{"formula": "Ga₂AlP₃", "sg": "P3m1", "xc": "r²SCAN", "atomic volume [Å³/atom]": 20.4}
{"formula": "RbTbNiS₃", "sg": "Cmcm", "xc": "GGA-PBE", "atomic volume [Å³/atom]": 25.6}
{"formula": "LiAgB₂Si₂", "sg": "P3̄m1", "case": "3 GPa", "xc": "GGA-PBE", "atomic volume [Å³/atom]": 13.1}
{"formula": "cubic perovskite KMnF₃", "sg": "Pm3̄m", "measured": "volume = 14.66 Å³/atom (190 K, diffraction)", "xc": "DFT-LDA", "remark": "not the ground state", "atomic volume [Å³/atom]": 13.8}
{"formula": "CsRbLi₄Cl₆", "sg": "C2/m", "case": "-0.5% (001) biaxial strain", "xc": "SevenNet-l3i5 (machine-learned potential)", "atomic volume [Å³/atom]": 24.4}
{"formula": "AgInCuSn", "sg": "Pm", "case": "at 0.5 GPa", "xc": "PET-OMat-S (machine-learned potential)", "atomic volume [Å³/atom]": 20.9}
{"formula": "Co2Cu", "sg": "P-3m1", "xc": "GGA-PBE", "atomic volume [Å³/atom]": 11.3}
{"formula": "LaYCuO₄", "sg": "Aem2", "case": "+2.4% (010) biaxial strain", "xc": "GGA-PBE", "atomic volume [Å³/atom]": 13.7}
{"formula": "SrCaHfSnO₆", "sg": "I4̄", "xc": "GGA-PBEsol", "atomic volume [Å³/atom]": 13.0}
{"formula": "Cu₂Zn₃O₅", "sg": "Imm2", "xc": "r²SCAN", "atomic volume [Å³/atom]": 11.7}
{"formula": "TiSe", "sg": "Pm3̄m", "measured": "TiSe (P63/mmc): volume = 17.06 Å³/atom (diffraction)", "xc": "GGA-PBEsol", "atomic volume [Å³/atom]": 15.7}
{"formula": "KAgBrI", "sg": "R3m", "xc": "MACE-MPA-0+D3(BJ) (machine-learned potential)", "atomic volume [Å³/atom]": 31.6}